Calculated properties

With PBEsol, we obtain for BaSr2Mg2O5 (C2/m) an atomic volume of 14.6 Å³/atom. Calculations on CaF2-type platinum dialuminide with LDA yield an atomic volume of 16.8 Å³/atom. Experimentally, PtAl2 (Fm-3m) has a volume of 17.20 Å³/atom (diffraction). Calculations on Al2 B4 Hf3 (R32) (+1.6% [1-100] uniaxial strain) with HSE06 yield an atomic volume of 12.5 Å³/atom. With r²SCAN-L, we obtain for ZrRuIrSi2 (I-4m2) an atomic volume of 15.6 Å³/atom.